formula & space group & experiment & theory & remark & highest optical phonon frequency at Γ [cm⁻¹] \\
\hline
Te2SbAsCl2 & Cm & - & rVV10 & without LO-TO splitting & 225 \\
triclinic CaC$_{2}$ & #2 & CaC2 (I4/mmm): highest zone-centre phonon 1864 cm⁻¹ (powder, Raman at room temperature) & WC & without LO-TO splitting & 1835 \\
tetragonal MnAu$_{14}$Sn & #123 & - & DFT-PBEsol & without LO-TO splitting & 164 \\
trigonal CaSn$_{2}$Te$_{3}$ & #164 & - & DFT-PBEsol & without LO-TO splitting & 185 \\
tetragonal Hf$_{5}$Fe$_{4}$Al & #123 & - & DFT (LDA) & without LO-TO splitting & 278 \\
monoclinic PdAg$_{2}$Sn$_{4}$ & #12 & - & DFT-PBEsol & without LO-TO splitting & 187 \\
orthorhombic CaHfN$_{2}$ & #59 & - & PET-OMat-S (machine-learned potential) & without LO-TO splitting & 732 \\
V7Cr & I4/mmm & - & DFT-PBEsol & without LO-TO splitting & 286 \\
NiCuIn2 & P-6m2 & - & DFT-PBEsol & without LO-TO splitting & 224 \\
tetragonal Fe$_{2}$Ni$_{9}$Ge & #123 & - & MACE-MPA-0 (machine-learned potential) & without LO-TO splitting & 266 \\
monoclinic ordered AlZrSe$_{1.5}$S$_{1.5}$ & #6 & - & DFT-PBEsol & without LO-TO splitting & 363 \\
Lu3Pb7 & Cmmm & - & PET-OMat-S (machine-learned potential) & without LO-TO splitting & 107 \\